Computed values

formula, symmetry, experiment, functional, volume [Å³/atom]
monoclinic Ti4TaSiGe6, P2, -, PET-OMat-S (machine-learned potential), 16.1
trigonal titanium disulfide, P-3m1, volume = 18.96 Å³/atom (diffraction), PBE+D3(BJ), 17.9
orthorhombic ordered Cd0.75Zn0.25S, Pmm2, -, DFT (PBE), 24.4
cubic ordered ZnSe0.25S0.75, P-43m, -, Stillinger-Weber (force field), 20.8